Calculations on BaNi4O8 [R-3m] with r2SCAN+U yield a formation energy of -1.25 eV/atom.

With r²SCAN, we obtain for Fe1 W3 [#123] a formation energy of 0.36 eV/atom.

Calculations on B2 Lu1 O6 Sc1 [#148] with r²SCAN yield a formation energy of -3.30 eV/atom.

Calculations on dolomite-type barium titanium borate with r²SCAN yield a formation energy of -3.05 eV/atom.

With r2SCAN+D4, we obtain for Bi3 S2 Se1 [#164] a formation energy of -0.33 eV/atom.

Calculations on H2 Na1 Pd3 [#123] with r²SCAN yield a formation energy of -0.16 eV/atom.

With r2SCANh, we obtain for Cu2 O2 Sr1 [#141] a formation energy of -1.55 eV/atom.

Calculations on alpha-germanium(II) telluride with r2SCAN+rVV10 yield a formation energy of -0.04 eV/atom. Measurements on it find a formation enthalpy of -0.2565 eV/atom (powder, 298 K).

With r²SCAN, we obtain for Bi5 Sc6 Te1 [#12] a formation energy of -0.93 eV/atom.

Calculations on Li2B2Se5 [C2/c] with r2SCAN+rVV10 yield a formation energy of -0.62 eV/atom.

Calculations on Al4 Cd1 P4 Se1 [#82] with r²SCAN yield a formation energy of -0.68 eV/atom.

Calculations on B1 Na2 O3 Rb1 [#59] with r²SCAN yield a formation energy of -2.14 eV/atom.

Calculations on Al1 As3 In2 [#9] with r²SCAN yield a formation energy of -0.46 eV/atom.

With r2SCAN+rVV10, we obtain for CrF₃ (chromic fluoride) [#167] a formation energy of -3.13 eV/atom. Experimentally, it has a formation enthalpy of -266 kcal/mol (298 K).

Calculations on LiNbO3-type magnesium metastannate with r²SCAN yield a formation energy of -2.31 eV/atom.

Calculations on (CH₆N₃)(C₃H₂O₅N₅)·H₂O [#2] with r2SCAN+rVV10 yield a formation energy of -0.39 eV/atom.